- Al2Ga2P3As (Pm): r2SCAN meta-GGA calculated band gap 1.56 eV
- SrTiO3 (P4mm), +0.8% biaxial strain in the (001) plane: DFT (PBEsol) volume 11.9 Å³/atom; vs measured: unstrained SrTiO3 (Pm-3m): volume 11.85 Å³/atom (diffraction)
- Rb₂CaSnIBr₅ (#47): PBE+D3(BJ) hole mass (harmonic mean over directions) 0.142 m_e
- Hf₂ZrNbS₈ (#164): r2SCAN meta-GGA density of states within about 0.4 eV of the Fermi level 0.206 states/eV per atom
- TiSnSSe₃, nanosheet, uniaxial strain of -1% parallel to the shortest primitive vector: DFT (PBE) energy relative to the unstrained cell 0.845 meV/atom, uniaxial stress, positive in tension -0.667 N/m
- zinc-blende aluminum phosphide (#216), under uniaxial strain of +1.2% in the [110] direction: r2SCAN meta-GGA (remark: doubtful: the result may have an error that comes from the set-up or the analysis) mean electron mass 0.34 m_e
- SnSSe, sheet: HSE06@PBE calculated smallest direct gap 1.686 eV
- RuO₄ (ruthenium tetroxide) (#15): HSEsol calculated smallest direct gap 3.558 eV
- Ta₅W₂C₇ (#166), biaxially strained by +1.5% in the (0001) plane: DFT (PBE) density of states within about 0.4 eV of the Fermi level 0.374 states/eV per atom, energy relative to the unstrained cell 8.858 meV/atom, mean in-plane stress, positive in tension 8.441 GPa
- Mg₃Y₂As₄ (#215): HSE06@PBE calculated band gap 1.98 eV
- D03 Mn₃Ge: DFT (PBE) (remark: doubtful) energy of formation -0.12 eV/atom
- CdZnSSe (#160), biaxially strained by -0.5% in the (0001) plane: PBEsol+U energy relative to the unstrained cell 0.390 meV/atom, mean in-plane stress, positive in tension -0.515 GPa
- GaAs (gallium arsenide): DFT (PBE) volume 23.7 Å³/atom; vs measured: volume 22.59 Å³/atom (diffraction)
- InBP₂ (#160), biaxially strained by +2.4% in the (0001) plane: DFT (PBE) lattice constant a 3.771 Å, lattice constant c 18.74 Å, density 4.048 g/cm³, mean distance to the nearest neighbour 2.151 Å, shortest distance from P to its first shell of neighbours 1.940 Å, longest distance from P to its first shell of neighbours 2.259 Å
- H4FeMnO4 (P2/m): HSE06 hybrid DFT (remark: not the ground state) net moment 0.90 μB/atom
- HfSnO₄ (#14), under uniaxial strain of +2% in the [001] direction: DFT (PBEsol) lattice constant a 5.808 Å, lattice constant b 4.729 Å, lattice constant c 5.877 Å, density 8.079 g/cm³, mean distance to the nearest neighbour 2.070 Å, shortest distance from Hf to its first shell of neighbours 2.080 Å